Simulation summary

Crystal; Space group; Case; Method; Remark; Result; experimental value
ordered Mo0.75W0.25N; P-6m2, no. 187; under uniaxial strain of -1.6% in the [11-20] direction; HSE06; -; "electronic density of states near the Fermi level (within about 0.2 eV) 0.368 states/eV per atom; strain energy 4.775 meV per atom; σ (uniaxial, tension positive) -9.991 GPa"; -
MgY2Te4; R-3m, no. 166; -; r²SCAN+rVV10+SOC; -; conduction-band effective mass 0.45 mₑ; -
B3N2Sb; P3m1; -; SCAN; doubtful: it includes the strain energy of another functional's geometry; formation energy from the elements 0.1 eV per atom; -
ordered Sc0.25In0.5Al0.25N; R-3m, no. 166; -; PET-OMAD-S (machine-learned potential); without LO-TO splitting; maximum zone-center phonon frequency (no LO-TO splitting) 635 cm⁻¹; -
ordered LaSn0.25Ge0.75; Cm, no. 8; -2% isotropic strain within the (010) plane; r²SCAN; -; wavenumber of the lowest-lying optical phonon at the Brillouin zone centre (negative if imaginary) 62.32 cm⁻¹; -
InSnSb2; Cmmm, no. 65; -; PET-MAD-S 1.6 (machine-learned potential); -; volume 29 Å³ per atom; -
ordered Al0.5In0.5P0.5Sb0.5; Cm, no. 8; -; PBEsol; -; formation energy from the elements -0.2 eV per atom; -
BaPb2MgO; P4/mmm, no. 123; -; PBEsol; -; wavenumber of the lowest-lying optical phonon at the Brillouin zone centre (negative if imaginary) -125.2 cm⁻¹; -
LaY3Ag2; P4/mmm; -; PBEsol; -; calculated VBM–CBM gap 0.0 eV; -
InGa5AlSb7; R3m, no. 160; -; HSE06; -; conduction-band effective mass 0.04 mₑ; -
RbCs4AuP2; R-3m; -; LDA; -; wavenumber of the lowest-lying optical phonon at the Brillouin zone centre (negative if imaginary) 33.51 cm⁻¹; -
Mg2CdZn3Se6; P3m1; -; PBEsol; -; conduction-band effective mass 0.11 mₑ; -
Sn2SiGe4C; Cm; -; PBEsol; -; bulk modulus 73 GPa; -
ordered K2PtSe0.5S1.5; C2, no. 5; -; HSE06; -; calculated VBM–CBM gap 2.3 eV; -
CdCu; P-6m2, no. 187; -; PBEsol; -; "electronic density of states near the Fermi level (within about 0.2 eV) 0.311 states/eV per atom; ⟨v_F⟩ 11.59 10⁵ m/s; G_Hill 32.51 GPa; Young's modulus (Voigt–Reuss–Hill average) 88.43 GPa; elastic constant C11 129.8 GPa; elastic constant C12 90.54 GPa"; -
FrTl2NbS4; I-42m, no. 121; -; r²SCAN; -; "a-axis lattice constant 7.784 Å; unit cell dimension c 8.618 Å; ρ 5.425 g/cm³; mean nearest-neighbor separation 2.664 Å; minimum first-shell distance around Tl 3.141 Å; distance from Tl to its farthest first-shell neighbor 3.141 Å"; -
scrutinyite (plumbic oxide); -; under uniaxial strain of -1% in the [100] direction; PET-OMAD-S+D3(BJ) (machine-learned potential); without LO-TO splitting; maximum zone-center phonon frequency (no LO-TO splitting) 603 cm⁻¹; unstrained PbO2 (P42/mnm): highest zone-centre phonon 653 cm⁻¹ (Raman)
ZrTaTi2Ge2; P4mm, no. 99; -; HSE06; -; volume 17 Å³ per atom; -
NaIn2SbTe2; I-4m2; -; r²SCAN; -; volume 38 Å³ per atom; -
K3Ca2F7; I4/mmm, no. 139; -; r²SCAN+D3(BJ)-ATM; doubtful; hole effective mass (harmonic mean over directions) 6.153 mₑ; -
lead diselenide; Pa-3, no. 205; +1.2% isotropic strain within the (111) plane; LDA; -; "strain energy 0.616 meV per atom; mean in-plane normal stress in the tension-positive convention 0.283 GPa"; -
Sc4AsSe3; Cmmm, no. 65; +2% isotropic strain within the (001) plane; r²SCAN; without LO-TO splitting; maximum zone-center phonon frequency (no LO-TO splitting) 257 cm⁻¹; -
V6N; P-31m, no. 162; -; HSE06; without LO-TO splitting; maximum zone-center phonon frequency (no LO-TO splitting) 691 cm⁻¹; -
CaGa2Si2; P-3m1, no. 164; -; r²SCAN; -; formation energy from the elements -0.3 eV per atom; -
ordered Si0.5Ge0.5; P-3m1, no. 164; +0.75% isotropic strain within the (0001) plane; Tersoff (force field); -; volume 22 Å³ per atom; -
Fr2CsCuF6; Fm-3m; -; LAK; -; largest on-site spin moment 1.191 Bohr magnetons; -
PbGaAlSe4; P4/nbm, no. 125; -; HSE06; -; calculated E_g (direct) 2.179 eV; -
AgCuHgGeSe4; I-4, no. 82; (100) plane strained biaxially by +1%, remaining dimensions unchanged; HSE06; -; calculated VBM–CBM gap 0.4 eV; -
BaCaNiSbO6; F-43m, no. 216; -; PBEsol; -; volume 12 Å³ per atom; -
YCrF6; R-3, no. 148; -; HSE06; -; "a-axis lattice constant 5.761 Å; unit cell dimension c 14.11 Å; ρ 3.130 g/cm³; mean nearest-neighbor separation 1.938 Å; minimum first-shell distance around Y 2.169 Å; distance from Y to its farthest first-shell neighbor 2.169 Å"; -
WIr2; Cmcm; -; r²SCAN; -; resistivity ρ at 300 K 22 uOhm cm; -
Mn3CoNi2; Pmmm, no. 47; -; PET-OMat-S (machine-learned potential); not the ground state; "G_Hill 75.89 GPa; Young's modulus (Voigt–Reuss–Hill average) 152.3 GPa; Voigt-Reuss-Hill Poisson ratio ν_VRH 0.004; polycrystalline longitudinal sound velocity 4.176 km/s; polycrystalline transverse sound velocity 2.948 km/s; Debye temperature derived from elastic moduli 430.5 K"; -